Computed values

| Crystal | Space group | Case | expt. | Theory | Volume [Å³ per atom] |
|---|---|---|---|---|---|
| rhombohedral Al4As3Sb | R3m | - | - | GFN1-xTB (tight binding) | 22.6 |
| LuAlO3 | R3c | -0.8% biaxial strain in the (0001) plane | - | GGA-PBEsol | 9.9 |
| GeBi3SbTe7 | P3m1 | +3% biaxial strain in the (0001) plane | - | rev-vdW-DF2 | 33.7 |
| rhombohedral AuSbSSe | R3m | P = 3 GPa | - | GGA-PBEsol | 25.9 |
| B1 SiC | - | uniaxially strained by +2.4% along [111] | unstrained SiC (R3m): volume = 10.33 Å³/atom (diffraction) | GGA-PBE | 8.5 |
| monoclinic VMnB8 | P2/m | - | - | GGA-PBE | 7.5 |
| B2 AuZn | - | - | volume = 15.48 Å³/atom (diffraction) | GGA-PBEsol | 15.3 |
| rock-salt CsBr | Fm-3m | biaxially strained by -1.5% in the (001) plane | - | r2SCAN meta-GGA | 47.8 |